Simulation summary

Q: What does MS2 give for zinc-blende GaAs in F-43m?
A: The V/N is 23 Å³ per atom.
When it is measured, the volume is 22.59 Å³/atom (diffraction).

Q: What does DFT-PBE give for trigonal ordered Al0.5In0.5GaO3 in P-3m1?
A: The m<sub>h</sub>* (harmonic average over directions) is 1.620 m0.

Q: What does Stillinger-Weber (force field) give for Zn4SSe3 in R3m?
A: The lowest zone-center optical phonon frequency (negative if imaginary) is 57.14 cm-1.

Q: What does DFT-PBEsol give for Mg<sub>2</sub>SSe in P-4m2, No. 115 (-0.5% uniaxial strain along [110])?
A: The lattice constant a is 4.092 angstrom, the lattice parameter c is 5.795 angstrom, the density is 2.732 g/cc, the average nearest-neighbor distance ⟨d<sub>NN</sub>⟩ is 2.486 angstrom, the shortest S nearest-neighbour distance is 2.464 angstrom and the d<sub>max</sub> from S to its first coordination shell is 2.464 angstrom.

Task: estimate the revTPSS result for Mn2STe in R3m (+1.5% shear strain between [0001] and [11-20]).
Answer: net magnetization 2.5 Bohr magnetons per atom

Task: estimate the DFT-PBEsol result for Pb2HfSnO6 in Pmm2.
Answer: density 9.670 g/cc, average nearest-neighbor distance ⟨d<sub>NN</sub>⟩ 2.131 angstrom, lattice constant a 4.097 angstrom, b-axis lattice constant 8.147 angstrom, lattice parameter c 4.155 angstrom and average Hf-site bond length (5 nearest neighbors) 2.046 angstrom

Q: What does PBE+rVV10L give for TiSi in Cmmm, No. 65?
A: The density of states within about 0.2 eV of the Fermi energy is 0.591 states/eV per atom.

Q: What does vdW-DF-C09 give for InAlO<sub>3</sub> in R3m, No. 160 (remark: doubtful: it includes the strain energy of another functional's geometry)?
A: The formation enthalpy is -2.1 eV per atom.